Simulation summary

| Compound | Space group | Case | Theory | Result | measured |
|---|---|---|---|---|---|
| tetragonal PtTl2 | I4/mcm | compare: mixture | RPBE | volume in RPBE 24.46 Å³ per atom; formation energy in RPBE -0.035 eV per atom | volume = 21.58 Å³/atom (diffraction) |
| orthorhombic MnNi5 | Cmmm | compare: mixture | RPBE | volume in RPBE 11.58 Å³ per atom; formation energy in RPBE -0.085 eV per atom; largest moment on an atom in RPBE 3.32 μB | - |